Calculated properties

| compound | space group | system | method | calculated energy gap [eV] | experiment |
|---|---|---|---|---|---|
| auricupride (Cu3Au) | - | (111) slab, 4.3 Å film | optB86b-vdW | 0.00 | bulk Cu3Au (Pm-3m): band gap 0 eV (a metal, no gap) |
| In2GaAl4PAs6 | Cm | - | PBE | 0.89 | - |
| wurtzite indium antimonide | P6_3mc | (11-20) slab, 9.4 Å film | PBE | 0.93 | bulk InSb (zincblende, F-43m): band gap 0.17 eV (300 K) |
| beta-silicon nitride | - | (0001) slab, 7.3 Å film | PBE+D3 | 1.84 | bulk Si3N4 (amorphous): band gap 5.0 eV (298 K) |
| CuAu-I-type Ga2SbAs | - | - | HSE06 | 0.48 | GaAs0.5Sb0.5 (alloy, F-43m): band gap 0.81 eV |
| wolframite-type ScTaO4 | P2/c | - | GW (G0W0@PBEsol) | 5.81 | - |
| SnGeSb2Se2Te3 | Cm | (010) slab, 5.9 Å film | PBEsol | 0.74 | - |
| chromium thiophosphate | C2/m | - | HSE06 | 2.04 | optical gap 1.4 eV (optical absorption edge) |
| InGaSe2 | R3m | sheet, 3 layers | PBE+D3 | 0.77 | - |
| antifluorite magnesium germanide | Fm-3m | (311) slab, 13.4 Å film | r2SCAN | 0.00 | bulk Mg2Ge (Fm-3m): band gap 0.54 eV (polycrystal) |
| CdScInO4 | R3m | (11-20) slab, 8.7 Å film | HSE06+D3(BJ) | 2.83 | - |
| chalcopyrite silver gallium selenide | I-42d | - | SCAN | 0.66 | band gap 1.7 eV (optical absorption edge) |
| InGa4AlN6 | Cm | - | r2SCAN | 2.11 | - |
| alumina | R3m | (11-20) slab, 7.5 Å film | HSE06 | 4.95 | bulk Al2O3 (R-3c): band gap 8.8 eV |
| LuReNiAl | F-43m | (110) surface, 4.4 Å film | PBE+rVV10L | 0.00 | - |
| matlockite-type SrFBr | - | (100) slab, 10.4 Å film | PBE0@PBE | 6.00 | - |